DFT results

Q: What does GGA-PBEsol give for Pb3Zr2TiO9 in Pm, no. 6 (+1.6% (010) biaxial strain)?
A: The average volume per atom is 14 A^3/atom.

Task: estimate the GW (G0W0 from PBE) result for cubic perovskite calcium tin oxide in Pm-3m, no. 221 (in the unit cell of PbSnO3).
Answer: calculated bandgap 2.9 eV
Experiment gives unstrained CaSnO3 (perovskite, Pnma) an optical gap of 4.44 eV.

Task: estimate the GGA-PBEsol result for a freestanding sheet of ordered W0.5Mo0.5S2 (in-plane uniaxial ε = +2%, ⊥ shortest lattice translation).
Answer: average electron effective mass 0.38 m_0

Task: estimate the r2SCAN meta-GGA result for Cd4SSeTe2 in Pm (remark: doubtful: it includes the strain energy of another functional's geometry).
Answer: E_f -0.5 eV per atom

Task: estimate the GGA-PBEsol result for Na4CuO3 in Cc, no. 9.
Answer: average volume per atom 14 A^3/atom

Q: What does GGA-PBEsol give for KIrMnAs2 in I-4m2?
A: The ρ is 7.071 g cm⁻³, the average nearest-neighbor distance ⟨d_NN⟩ is 2.611 Å, the lattice parameter a is 3.865 Å, the lattice constant c is 13.71 Å and the mean Ir-site bond distance (CN = 4) is 2.423 Å.

Q: What does EAM (force field) give for Cu3Au5 in I4/mmm, no. 139?
A: The lowest zone-center optical phonon frequency (negative if imaginary) is 30.74 cm-1.

Q: What does GGA-PBE give for NiCu in Pmmn (remark: doubtful: it includes the strain energy of another functional's geometry)?
A: The ΔE relative to the P-6m2 configuration is 7.455 meV per atom.

Q: What does DFT-LDA give for brookite titania?
A: The average electron effective mass is 1.70 m_0.
In the lab, TiO2 (anatase, I41/amd) shows an electron mass of 1 m_e (approximate).

Task: estimate the GGA-PBEsol result for Al4PN3 in P-43m, no. 215.
Answer: ρ 2.976 g cm⁻³, average nearest-neighbor distance ⟨d_NN⟩ 1.992 Å, lattice parameter a 4.656 Å and mean Al-site bond distance (CN = 4) 2.022 Å

Q: What does PET-MAD-S 1.6 (machine-learned potential) give for Zn4CdSeTe4 in P4mm, no. 99?
A: The E_f is 0.0 eV per atom.

Q: What does PBEsol+D3(BJ) give for zinc-blende gallium bismuthide?
A: The DOS near E_F (about ±0.2 eV) is 0.083 states/eV per atom.

Task: estimate the GGA-PBE result for KSn2Br5 in I4/mcm, no. 140.
Answer: average volume per atom 34 A^3/atom

Q: What does GGA-PBE give for Cd4Hg2STe5 in P3m1, no. 156?
A: The E_f is -0.3 eV per atom.

Task: estimate the GFN1-xTB (tight binding) result for B3N2P in Cm, no. 8.
Answer: average volume per atom 10 A^3/atom

Task: estimate the r2SCAN meta-GGA result for La2NiCdSb4 in P-4m2, no. 115.
Answer: average volume per atom 26 A^3/atom

Q: What does GGA-PBE give for TaW2N3 in P-6m2, no. 187 (uniaxial [0001] strain of +2%)?
A: The DOS near E_F (about ±0.4 eV) is 0.391 states/eV per atom.

Q: What does GGA-PBE give for Rh in Fm-3m?
A: The DOS near E_F (about ±0.2 eV) is 1.400 states/eV per atom, the average v_F is 5.798 10⁵ m/s, the Voigt–Reuss–Hill shear modulus is 151.2 GPa, the Hill Young's modulus E_H is 378.4 GPa, the C11 is 406.8 GPa and the C12 is 177.4 GPa.
Experimentally, it has a shear modulus of 147.1 GPa (fcc), a Young's modulus of 380 GPa (fcc, 298 K, annealed), a C11 of 413 GPa (single crystal) and a C12 of 193.5 GPa (single crystal, 300 K).

Task: estimate the GGA-PBEsol result for SnWO5 in Pm, no. 6 (+0.75% (001) biaxial strain).
Answer: maximum distance from Sn to its first-shell neighbors 2.156 Å and ε_⊥ (normal to the (001) plane) -0.116 %

Task: estimate the r2SCAN meta-GGA result for cubic boron nitride (at 3 gigapascals).
Answer: harmonic average of the effective mass of holes over crystal directions 0.502 m_0

Task: estimate the PET-OMat-S (machine-learned potential) result for ScTiN2 in P-3m1, no. 164.
Answer: Voigt–Reuss–Hill shear modulus 163.8 GPa, Hill Young's modulus E_H 396.2 GPa, maximum zone-centre vibrational frequency of the computational cell 631.5 cm-1, ΔE relative to the P3m1 configuration 11.34 meV per atom, Poisson's ratio (Voigt–Reuss–Hill average) 0.210 and longitudinal sound speed in the polycrystalline material 9.653 km s⁻¹

Task: estimate the GGA-PBEsol result for Sn4Ge9Si3 in P3m1.
Answer: average volume per atom 25 A^3/atom

Q: What does MS2 give for NaTaSe3 in R3c, no. 161?
A: The calculated bandgap is 0.7 eV.

Task: estimate the SevenNet-l3i5 (machine-learned potential) result for BaSrHfZrO6 in P4/nmm, no. 129.
Answer: ΔE relative to the F-43m configuration 1.911 meV per atom

Q: What does EAM (force field) give for Mg2Pb (magnesium plumbide) in Fm-3m, no. 225 (uniaxial [110] strain of +2%) (remark: without LO-TO splitting)?
A: The highest-frequency Γ mode without LO–TO splitting is 164 cm-1.

Q: What does MACE-MPA-0+D3(BJ) (machine-learned potential) give for Ga2AlP3 in P3m1, no. 156?
A: The lowest zone-center optical phonon frequency (negative if imaginary) is 48.01 cm-1.

Q: What does GGA-PBEsol give for HgBe3S2Se2 in P3m1 (remark: without LO-TO splitting)?
A: The highest-frequency Γ mode without LO–TO splitting is 626 cm-1.

Task: estimate the GGA-PBEsol result for Pt4CoAl3 in P3m1, no. 156 (in the unit cell of Rh4CoAl3).
Answer: average nearest-neighbor distance ⟨d_NN⟩ 2.487 Å and mean Pt-site bond distance (CN = 12) 2.694 Å

Q: What does HSE06@PBE give for wurtzite zinc(II) oxide?
A: The calculated bandgap is 2.6 eV.
As measured, it has a band gap of 3.3 eV (hexagonal).

Q: What does DFT-LDA give for MgCd2Zn3Se6 in P31m (+1.2% uniaxial strain along [1-100])?
A: The harmonic average of the effective mass of holes over crystal directions is 0.260 m_0, the energy relative to the unstrained structure is 0.611 meV per atom and the longitudinal stress in uniaxial tension (+) or compression (−) is 0.683 GPa.

Task: estimate the PET-OMat-S (machine-learned potential) result for ordered K2Se0.25S0.75 in Pm-3m, no. 221 (remark: without LO-TO splitting).
Answer: highest-frequency Γ mode without LO–TO splitting 166 cm-1

Task: estimate the r2SCAN meta-GGA result for Fe3PdN in Pm-3m.
Answer: DOS near E_F (about ±0.2 eV) 0.639 states/eV per atom, spin polarization P close to the Fermi level -79.78 % and highest spin magnetic moment among all atomic sites 2.879 μB